* CrCl2 (Pnnm): HSE06 calculated energy band gap 3.93 eV
* Ba3Bi2TeO9 (P-3c1), on the r2SCAN structure: DD-RSH-CAM with spin-orbit coupling calculated energy band gap 2.86 eV
* CsInTe2 (C2/c): r2SCAN calculated energy band gap 1.87 eV [experimental value: CsInTe2 (I4/mcm): band gap = 2.16 eV]
* RbY(TeO3)2 (Pnma): HSE06+D3 calculated energy band gap 4.13 eV
* willemite-type Zn2GeO4, on the r2SCAN structure: G0W0 from PBE calculated energy band gap 4.56 eV [experimental value: band gap = 4.4 eV (powder, diffuse reflectance)]
* defect chalcopyrite CdIn2Te4, on the r2SCAN+rVV10 structure: evGW0 calculated energy band gap 1.96 eV [experimental value: band gap = 1.15 eV (293 K, indirect, unpolarized, optical absorption)]
* wolframite-type FeWO4: LDA calculated energy band gap 0.00 eV
* SrBi2O6 (P-31m), on the r2SCAN structure: HISS calculated energy band gap 3.47 eV [experimental value: band gap = 1.93 eV (PbSb2O6 type)]
* orthorhombic SiP (Cmc2_1): HSE06 calculated energy band gap 2.44 eV [experimental value: band gap = 1.71 eV]
* TaCl4 (C2/m): r²SCAN0 calculated energy band gap 3.14 eV
* Bi12SiO20 (I23): r²SCAN, corrected for spin-orbit coupling calculated energy band gap 2.57 eV [experimental value: band gap = 3.4 eV (80 K, photocurrent excitation)]
* Zn2Mo3O8 (P6_3mc), on the r2SCAN+U structure: LC-ωPBE calculated energy band gap 8.36 eV [experimental value: band gap = 1.9 eV]
* Rb3Ta2AsS11 (Cc), on the r2SCAN+rVV10 structure: DD-r²SCANH with spin-orbit coupling calculated energy band gap 3.34 eV [experimental value: optical gap = 2.21 eV (powder, electronic absorption spectroscopy)]
* NaInSe2 (R-3m), on the r2SCAN structure: QSGW calculated energy band gap 2.64 eV
* rock-salt KBr, on the r2SCAN+rVV10 structure: evGW0 calculated energy band gap 7.90 eV [experimental value: band gap = 7.5 eV]
* tetragonal TlSe, on the r2SCAN+rVV10 structure: evGW0 calculated energy band gap 0.81 eV [experimental value: band gap = 0.74 eV]
* AuI (P4_2/ncm): HSE06 calculated energy band gap 3.51 eV
* BeAl6O10 (P2_1/c): PBE calculated energy band gap 5.20 eV
* rock-salt CrN (Fm-3m): r²SCAN0 calculated energy band gap 2.58 eV
* double perovskite Ca2InNbO6: PBE0 calculated energy band gap 5.90 eV
* chalcopyrite ZnGeAs2 (I-42d), on the r2SCAN structure: DD-RSH-CAM with spin-orbit coupling calculated energy band gap 1.09 eV [experimental value: band gap = 1.15 eV (chalcopyrite, at Γ)]
* Cd4As2Br3 (Pa-3), on the r2SCAN+rVV10 structure: r²SCANh calculated energy band gap 1.98 eV
* cubic Ag3PO4: PBE0 calculated energy band gap 2.51 eV
* NbS2Cl2 (C2/m): r²SCAN+D3 calculated energy band gap 1.66 eV [experimental value: band gap = 1.89 eV (single crystal, 298 K, indirect, optical absorption)]